{"compound": "Au2 Ti1", "space_group": "I4/mmm", "system": "biaxially strained by -1.5% in the (110) plane", "method": "PBEsol", "net spin moment [Bohr magnetons per atom]": 0.1}
{"compound": "δ-tungsten mononitride", "space_group": "P-6m2", "method": "PET-OMAD-S (machine-learned potential)", "bulk modulus [GPa]": 360, "observed": "bulk modulus 383 GPa"}